## ZrO2: monoclinic ZrO2 with 3 C and 1 H added, and 2 O removed, in charge state +1, structure 0714e2
DFT-r2SCAN results
E − E$_{initial}$: -6.03 eV

## Sb solute in Ag under −1.4 GPa at T = 375 °C
DFT-PBEsol results
remark: positive pressure is hydrostatic tension
impurity relaxation volume: 6.74 Å3
jump-rate prefactor: 2.10 THz

## Pt$_{2}$GaSn$_{2}$ [No. 164]
DFT-r2SCAN results
mass density: 11.59 g/cm^3
cohesive energy E$_{c}$: 4.51 eV atom⁻¹
density of states at the Fermi level: 0.373 per eV per atom

## AuBe5-type HfNi$_{5}$
DFT-r2SCAN results
average volume per atom: 12 Å^3/atom

## NV⁻ in diamond at (+0.6, +0.6, 0)% strain, 2.45% ¹³C
Our DFT code (PBE, 216 sites) and PyCCE results
C-13 Fermi contact constant A$_{FC}$ at C1: 116 MHz
number of nuclear memories per center: 0.865
spin dephasing time T$_{2}$*: 0.574 µs

## Te$_{2}$I [No. 12]
rev-vdW-DF2 results
average volume per atom: 37 Å^3/atom
experiment: Te2I (Pnma): volume 35.98 Å³/atom (diffraction)

## IrTe$_{2}$ [No. 164]
DFT-r2SCAN results
average volume per atom: 25 Å^3/atom
experiment: IrTe2 (C2): volume 23.77 Å³/atom (100 K, diffraction)

## MgNi$_{2}$ [No. 194]
DFT-r2SCAN results
average volume per atom: 13 Å^3/atom

## CdZnSeS [No. 160]
r²SCAN+rVV10 results
mass density: 5.06 g/cm^3
decomposition energy (negative if stable): 38 meV atom⁻¹
cohesive energy E$_{c}$: 3.01 eV atom⁻¹

## layered perovskite Ca$_{3}$Ti$_{2}$O$_{7}$
DFT-r2SCAN results
heat of formation: -3.4 eV atom⁻¹
experiment: formation enthalpy -3999.1 kJ/mol, or -3.454 eV/atom (298 K)

## MgInRhO4 [Imma]
DFT-r2SCAN results
average volume per atom: 12 Å^3/atom

## RhAs$_{3}$ [No. 204]
r²SCAN+rVV10 results
heat of formation: -0.5 eV atom⁻¹

## ZrIrSn [No. 189]
DFT-r2SCAN results
average volume per atom: 19 Å^3/atom
experiment: volume 18.88 Å³/atom (diffraction)

## Pt3Ga/Os/Ir(111) at −2% strain, 150 °C
RPBE harmonic vibrations results
frequency of the M–CO stretching mode for atop-bound CO: 450 cm-1

## Li$_{3}$YI$_{6}$ [No. 157]
r²SCAN+rVV10 results
average volume per atom: 36 Å^3/atom

## CuTcO$_{4}$ [No. 215]
r²SCAN+rVV10 results
mass density: 4.93 g/cm^3
cohesive energy E$_{c}$: 4.97 eV atom⁻¹

## CsCl-type TiTc (100) surface
DFT-PBE results
specific surface energy: 2.6 J m-2

## Sr$_{2}$HI$_{2}$ [No. 160]
rev-vdW-DF2 results
largest atomic magnetic moment: 0.06 μB

## NbPt2 [Immm], (112) surface
DFT-PBE results
work function: 4.5 eV

## BaI$_{2}$ [No. 225]
DFT-HSE06 results
computed bandgap: 4.5 eV

## SnSe, doped with 10^19.08 cm⁻³ Na, grown at 310 °C with anion share 1
VASP (PBEsol with hybrid band edges) results
remark: in holes, at the solubility limit
log10 of the maximum achievable doping in cm⁻³: 19.46

## BaLa2PtO5 [P4/mbm]
DFT-r2SCAN results
average volume per atom: 16 Å^3/atom
experiment: volume 15.73 Å³/atom (diffraction)

## lone Zr in HfO2, 6 nm on 1.25 nm of SiO2
HSE06 trap levels in a multiphonon trap-assisted tunnelling and Tsu-Esaki device model results
log₁₀[J$_{g}$/(A/cm²)]: -6.21

## wurtzite SiC
r²SCAN+rVV10 results
mass density: 3.23 g/cm^3
decomposition energy (negative if stable): -319 meV atom⁻¹
cohesive energy E$_{c}$: 6.58 eV atom⁻¹
experiment: density 3.2 g/cm³ (2H wurtzite, single crystal, X-ray density, X-ray diffraction); SiC (phase not stated): cohesive energy 1230 kJ/mol

## PbScF$_{7}$ [No. 74]
DFT-r2SCAN results
computed bandgap: 4.3 eV

## orthorhombic TbNi2As2 [Pnma, no. 62], nonmagnetic calculation
DFT-r2SCAN results
average volume per atom: 17 Å^3/atom

## VPd$_{6}$Pt$_{3}$ [No. 6]
DFT-r2SCAN results
magnetic moment: 0.0 μB per atom

## Li2PbCl6 [P312]
r²SCAN+rVV10 results
magnetic moment: 0.0 μB per atom

## AgBiW$_{2}$O$_{8}$ [No. 82]
DFT-r2SCAN results
average volume per atom: 13 Å^3/atom

## Na$_{2}$HgS$_{2}$ [No. 72]
DFT-r2SCAN results
heat of formation: -0.8 eV atom⁻¹

## four-coordinate vacancy in HfO$_{2}$ at a relative chemical potential Δμ(O) of −3 eV
VASP (PBEsol, Makov-Payne) results
adiabatic detrapping energy of the first captured electron: 1.83 eV
lattice relaxation energy for the first electron: 1.11 eV
optical trap depth of the first electron: 2.94 eV
binding energy (BE): 0.000 eV

## CrMn$_{2}$SnC [No. 123]
DFT-r2SCAN results
heat of formation: 0.0 eV atom⁻¹